Computed values

rock salt germanium monosulfide
functional: PBEsol0
volume per atom: 18.7 Å³ per atom
experimental value: GeS (Pnma): volume = 20.48 Å³/atom (diffraction)

ordered Hg0.25Zn0.75Se0.25Te0.75 [R3m], 3 GPa
functional: r2SCANh
volume per atom: 27.1 Å³ per atom

ordered Mg0.25Hg0.75S0.5Te0.5 [R3m]
functional: vdW-DF2
volume per atom: 34.0 Å³ per atom

Ni6GeSi2 [P-6]
functional: r²SCAN
volume per atom: 11.1 Å³ per atom

HfInPd6 [P4/mmm]
functional: HISS
volume per atom: 15.9 Å³ per atom

AlLa2OSr [P4/mmm]
functional: r2SCAN+D4
volume per atom: 25.9 Å³ per atom

In2MgPd3 [P-3m1]
functional: HSE
volume per atom: 17.0 Å³ per atom

Be3MgTe4 [P-43m]
functional: WC
volume per atom: 24.8 Å³ per atom

ordered Ba0.5Ca0.5Mo2O4 [Amm2]
functional: PET-OMat-S (machine-learned potential)
remark: doubtful: it relaxed to a cell whose proportions differ from the given one's by over 8%
volume per atom: 13.5 Å³ per atom

Rb2Au2SeTe [Amm2]
functional: HSE
volume per atom: 37.5 Å³ per atom

ordered SrNiSi2.5Ge0.5 [Amm2], 4 GPa
functional: r2SCAN+rVV10
volume per atom: 16.5 Å³ per atom

scandium digermanide [Cmcm]
functional: mBEEF
volume per atom: 18.2 Å³ per atom

AlB2BaGaO7 [R3]
functional: r²SCAN
volume per atom: 15.2 Å³ per atom

Al3CoGa2Nb3 [P-62m]
functional: HSE
volume per atom: 15.4 Å³ per atom

AgCoSn4 [P4/mmm]
functional: mBEEF
volume per atom: 21.9 Å³ per atom

boron monoselenide [R-3m]
functional: r2SCAN+D3(BJ)
volume per atom: 16.1 Å³ per atom

MgPb2Sn2Te5 [R3m]
functional: r²SCAN
volume per atom: 32.2 Å³ per atom

AuSbSr2 [P4/mmm]
functional: LDA
volume per atom: 28.1 Å³ per atom

Bi2Li3Sc [P-3m1]
functional: PET-OMat-S (machine-learned potential)
volume per atom: 21.4 Å³ per atom

CaMnCr4Se8 [F-43m], -0.5% uniaxial strain along [111]
functional: GGA-PBEsol
volume per atom: 22.0 Å³ per atom

H4MgRb2 [I4/mmm]
functional: r2SCAN+D4
volume per atom: 17.0 Å³ per atom

TiO [P-6m2]
functional: HSE
volume per atom: 9.5 Å³ per atom
experimental value: TiO (Fm-3m): volume = 9.11 Å³/atom (diffraction)

C54 titanium digermanide [Fddd], -1.5% [001] uniaxial strain
functional: HSE
volume per atom: 15.6 Å³ per atom
experimental value: unstrained TiGe2 (Fddd): volume = 15.97 Å³/atom (diffraction)

CSTi2 [R3m]
functional: SCAN
volume per atom: 12.4 Å³ per atom
experimental value: CSTi2 (P63/mmc): volume = 12.49 Å³/atom (diffraction)

Ba2Au4ZnGaIn2 [C222], +1% biaxial strain in the (001) plane
functional: r²SCAN
volume per atom: 24.8 Å³ per atom

BiFeLa3 [R3m], +2% equibiaxial strain in (0001)
functional: LDA
volume per atom: 27.9 Å³ per atom

AgAl2AsSe2 [I-4m2]
functional: vdW-DF-C09
volume per atom: 24.3 Å³ per atom

ordered Rb0.5Na0.5SbS2 [C2]
functional: HSE
volume per atom: 29.9 Å³ per atom

Ta3Nb5AlGaGe2 [P1]
functional: vdW-DF2
volume per atom: 18.1 Å³ per atom

CaCu4Sn [F-43m]
functional: r²SCAN
volume per atom: 15.5 Å³ per atom

Ag2AuSn [P4/mmm]
functional: GGA-PBEsol
volume per atom: 18.2 Å³ per atom

A15 Nb3Pt
functional: PET-OMAD-S (machine-learned potential)
volume per atom: 16.9 Å³ per atom
experimental value: volume = 17.13 Å³/atom (diffraction)